DFT results

CaAs₂O₆ (No. 162) by DD-r2SCANH with spin-orbit coupling => calculated band gap 7.3 eV
ordered Sn₀.₅Ge₀.₅Te (No. 6) by HSE06 => calculated band gap 0.2 eV
Ba3Ga2N4 (Pnna) by HSE06 => calculated band gap 2.7 eV
LiSb₃O₄I₂ (No. 38) by DD-RSH-CAM with spin-orbit coupling => calculated band gap 2.2 eV
Y₂C₃N₆ (No. 167) by HSE06 => calculated band gap 5.2 eV
Zn₂SiO₄ (No. 61) by HSE06 => calculated band gap 4.7 eV; vs experimental value: Zn2SiO4 (willemite, R-3): band gap = 5.4 eV
tetradymite Bi₂Te₂S by HSE06 => calculated band gap 0.8 eV; vs experimental value: band gap = 0.22 eV (polycrystal, from the Seebeck coefficient against temperature)
ZnBeTe2 (P-4m2) by HSE06 => calculated band gap 2.6 eV
Ge2SiO6 (P42/mnm) by HSE06 => calculated band gap 4.8 eV
AlRbO₂ (No. 227) by DD-r2SCANH with spin-orbit coupling => calculated band gap 7.3 eV
Fe₂Bi₅O₁₂ (No. 12) by HSE06 => calculated band gap 0.0 eV
Bi₂Pb₅S₈ (No. 164) by G0W0 with spin-orbit coupling => calculated band gap 0.7 eV
PtFeSb₄ (No. 14) by r²SCAN => calculated band gap 0.0 eV
ZnNb₃N (No. 63) by r²SCAN => calculated band gap 0.0 eV
ZrPbO₃ (No. 38) by G0W0 with spin-orbit coupling => calculated band gap 3.7 eV
Mg₃BN₃ (No. 123) by GW (G₀W₀@r2SCAN) => calculated band gap 1.9 eV